At the r²SCAN level, MnNi2 (space group No. 12) (remark: not the ground state; without LO-TO splitting) shows a highest optical phonon frequency at Γ of 290 cm-1.
According to MACE-MPA-0 (machine-learned potential), ordered Mg0.5Cd0.5Pt (space group No. 139) (remark: without LO-TO splitting) has a highest optical phonon frequency at Γ of 250 cm-1.
At the GGA-PBEsol level, InGa4P3As2 (space group I-4m2) shows a frequency of the lowest Γ-point optical mode (negative values denote imaginary frequencies) of 47.62 cm-1.
According to GGA-PBEsol, Sc2Pt2BiSb (space group No. 115) has a polycrystalline shear wave velocity of 2.248 km/s and a ΘD (elastic) of 268.5 K.
According to HSE, Ag5Sn (space group No. 189) (-1% equibiaxial strain in (0001)) has a mean atomic volume of 18.3 Å3/atom.
At the r2SCAN+D3(BJ)-ATM level, SrCaSn2N4 (space group No. 99) shows a mean atomic volume of 16.0 Å3/atom.
At the GGA-PBEsol level, WNi2Al (space group No. 123) shows a ΔHf of -0.30 eV per atom.
According to MACE-MPA-0 (machine-learned potential), La2PdZnAs2O2 (space group No. 115) (+0.8% equibiaxial strain in (110)) has a frequency of the lowest Γ-point optical mode (negative values denote imaginary frequencies) of 52.11 cm-1.
According to vdW-DF-cx, HfPd2O6 (space group No. 162) has a frequency of the lowest Γ-point optical mode (negative values denote imaginary frequencies) of 152.7 cm-1.
According to HSE, LaAg3Al2 (space group P6/mmm) has a calculated band-gap energy of 0.00 eV.
According to mBEEF, ordered K2S0.5Se0.5 (space group No. 123) has a calculated band-gap energy of 2.94 eV.
According to EAM (force field), AgTaW2Mo4 (space group No. 123) (remark: without LO-TO splitting) has a highest optical phonon frequency at Γ of 257 cm-1.
According to HSE03, Cd2ZnSSe2 (space group No. 156) has a mean atomic volume of 25.9 Å3/atom.
According to optB88-vdW, AlSiTe (space group No. 166) has an electron effective mass of 0.39 m0.
According to r²SCAN, MgAuZn2 (space group No. 123) has a mean atomic volume of 15.9 Å3/atom.
At the r²SCAN level, Ca3W2N6 (space group No. 139) shows a ΔHf of -1.10 eV per atom.
According to PBE0, InB4NAs4 (space group No. 160) has a calculated band-gap energy of 1.67 eV.
According to AM05, PbGe7 (space group No. 156) (remark: doubtful: it includes the strain energy of another functional's geometry) has a ΔHf of 0.13 eV per atom.
When Ag2CdSiS4 (Pmn21) is measured, the band gap is 2.56 eV (powder, diffuse reflectance). At the MVS level, Ag2CdSiS4 (space group No. 121) shows a calculated band-gap energy of 1.85 eV.
According to HISS, CaV2PdO8 (space group No. 147) (cell parameters taken from BaV2PdO8) has a calculated band-gap energy of 4.11 eV.
At the r²SCAN level, polar orthorhombic ZrO2 shows a highest zone-center phonon frequency of the computed cell of 723.8 cm-1.
At the PET-OMAD-S (machine-learned potential) level, TiAlC2 (space group No. 123) shows a second-order elastic constant C44 of 45.49 GPa, a Poisson's ratio (Voigt–Reuss–Hill average) of 0.353, a polycrystalline longitudinal sound velocity of 9.362 km/s, a polycrystalline shear wave velocity of 4.462 km/s and a ΘD (elastic) of 697.6 K.
According to r²SCAN, CaMg2Ga2N4 (space group No. 8) (cell parameters taken from CaMg2Al2N4) has a frequency of the lowest Γ-point optical mode (negative values denote imaginary frequencies) of 112.1 cm-1, a mean high-frequency relative permittivity of 5.347 and a static refractive index n(0) averaged over directions of 2.312.
At the r²SCAN level, ordered Sc0.75Al0.25N (space group No. 12) (+1.5% equibiaxial strain in (001)) shows a mean atomic volume of 10.9 Å3/atom.
According to r²SCAN, HfNiCuIn (space group F-43m) (-1% biaxial strain in the (001) plane) has a mean density of states in a window of roughly ±0.2 eV centred on EF of 0.396 states/eV per atom, a mean Fermi velocity ⟨vF⟩ of 4.527 10⁵ m/s, an elastic strain energy of 1.246 meV atom⁻¹ and a mean in-plane normal stress in the tension-positive convention of -1.446 GPa.
At the r2SCAN+SOC level, TaMoSi2As2 (space group No. 99) shows a mean density of states in a window of roughly ±0.2 eV centred on EF of 0.343 states/eV per atom.
At the MACE-MPA-0 (machine-learned potential) level, ordered Hg0.25Zn0.75S (space group No. 8) (at 2 GPa) shows a frequency of the lowest Γ-point optical mode (negative values denote imaginary frequencies) of 35.04 cm-1.
In experiments on Ge (diamond, Fd-3m), the highest zone-centre phonon is 300.7 cm⁻¹ (single crystal, 298 K, Raman scattering). According to r²SCAN, Ge (space group No. 55) (remark: without LO-TO splitting) has a highest optical phonon frequency at Γ of 305 cm-1.
According to HSE, MgRh2In (space group No. 225) has a mean atomic volume of 15.5 Å3/atom.
According to PET-OMAD-S (machine-learned potential), Y3PdAg2 (space group No. 164) has a frequency of the lowest Γ-point optical mode (negative values denote imaginary frequencies) of 59.50 cm-1.
At the r²SCAN level, W2RuNi (space group No. 139) (cell parameters taken from W2RuPt) shows a mean density of states in a window of roughly ±0.2 eV centred on EF of 0.487 states/eV per atom, a mean Fermi velocity ⟨vF⟩ of 6.138 10⁵ m/s, a largest on-site spin moment of 0.000 Bohr magnetons, a direction-averaged ωp of 5.940 eV, an intraband plasma energy for polarisation parallel to the basal plane of 6.214 eV and a Drude plasma energy ħω_p along the c axis of 5.350 eV.
At the r²SCAN level, MoIrNiZn (space group I-4m2) (on the lattice of TaIrNiZn) (remark: doubtful) shows a Drude plasma energy ħω_p along the c axis of 2.449 eV and a ρ × λ parallel to the c axis of 35.14 10⁻¹⁶ Ω m².